Computed values

Zn2GaPN4(100) surface (I-4), slab thickness = 8.9 Å | DFT (PBEsol) | computed smallest direct gap: 0.717 eV
KNa2Sb(110) surface (Fm-3m), slab thickness = 10.9 Å | rev-vdW-DF2 | computed smallest direct gap: 0.402 eV; vs observed: KNa2Sb (cubic, Fm-3m): band gap = 1.0 eV (p-type photocathode)
CsVCl6 (C2/m) | r2SCAN+SOC | computed smallest direct gap: 1.145 eV
Sr2AsI, (11-20) film, about 9 Å thick (on the ordered crystal's own axes) | DFT-LDA | computed smallest direct gap: 0.991 eV
Na5InO4 (Pmmn) | HSE06 hybrid DFT | computed smallest direct gap: 3.307 eV
BaSnF6 (barium hexafluorostannate) (Fm-3m), (001)-oriented surface, slab thickness = 4.5 Å | HSE06 hybrid DFT | computed smallest direct gap: 7.729 eV
Bi3SbS6(110) surface (Cmc21), slab thickness = 8.5 Å | r2SCAN meta-GGA | computed smallest direct gap: 1.480 eV
ordered Si0.5Ge0.25Sn0.25(010) surface (Fmm2), H-passivated thin film, t = 4.8 Å | HSE06 hybrid DFT | computed smallest direct gap: 2.503 eV
NaTaN2(110) surface (I-42d), slab thickness = 15.0 Å | DFT (PBEsol) | computed smallest direct gap: 1.190 eV
ScSbS3 (P21/m), sheet, 1 layer | HSE06+D3(BJ) | computed smallest direct gap: 1.893 eV
CsTlO2 (R-3m) | HSE06 hybrid DFT | computed smallest direct gap: 2.326 eV
NaAgIn2Te4 (I-42m) | r2SCAN+rVV10 | computed smallest direct gap: 0.672 eV
Na6AsBi(11-20) surface (P-6m2), slab thickness = 10.5 Å | HISS | computed smallest direct gap: 0.754 eV
Ag2CdSiSSe3 (Cm) | HISS | computed smallest direct gap: 2.018 eV
ordered Mg0.5Zn0.5O(100) surface (Pmma), slab thickness = 19.1 Å | HSE06 hybrid DFT | computed smallest direct gap: 4.136 eV; vs observed: Mg0.5Zn0.5O (alloy, P63mc): band gap = 4.5 eV (film)
HgGa4Sb4Te (R3m), (11-20) surface, 6.5 Å film | optPBE-vdW | computed smallest direct gap: 0.560 eV